Computed values

| Compound | Symmetry | Case | Functional | Remark | Highest optical phonon frequency at Γ [1/cm] | expt. |
|---|---|---|---|---|---|---|
| RbCsPtF6 | P312 | - | HSE06 hybrid DFT | without LO-TO splitting | 592 | - |
| Cs4TlI4Cl | I4 | -1.6% uniaxial strain along [100] | PET-OMAD-S (machine-learned potential) | without LO-TO splitting | 111 | - |
| ordered Hf0.5Ti0.5Ru | Fm-3m | +2.4% (001) biaxial strain, out-of-plane dimension fixed | DFT (PBEsol) | without LO-TO splitting | 228 | - |
| Hf5ZrO6 | P-6 | +1.5% shear strain between [1-100] and [0001] | DFT (PBEsol) | without LO-TO splitting | 551 | - |
| Rb2NaInI4 | P2/m | (100) biaxial strain, ε = +1.5% | r2SCAN meta-GGA | without LO-TO splitting | 109 | - |
| SrAu | R-3m | - | r2SCAN meta-GGA | without LO-TO splitting | 129 | - |
| ordered Hf0.5Zr0.5Br4 | P2 | - | r²SCAN+D3(BJ) | without LO-TO splitting | 283 | - |
| NiPtPb2 | P-3m1 | - | HSEsol | without LO-TO splitting | 220 | - |
| D022-Mn3Ga | - | -2% uniaxial deformation along [001] | r2SCAN meta-GGA | without LO-TO splitting | 261 | - |
| Ta4Nb4MnFe | Cmmm | +2.4% uniaxial deformation along [010] | MACE-MPA-0 (machine-learned potential) | without LO-TO splitting | 242 | - |
| Ba2AgCu | R3m | -1% biaxial strain in the (11-20) plane | r2SCAN meta-GGA | without LO-TO splitting | 140 | - |
| cubic CaZrF6 | - | (001) biaxial strain, ε = +1.6% | r2SCAN meta-GGA | without LO-TO splitting | 611 | unstrained CaZrF6 (Fm-3m): highest zone-centre phonon = 637 cm⁻¹ (powder, 295 K, micro-Raman) |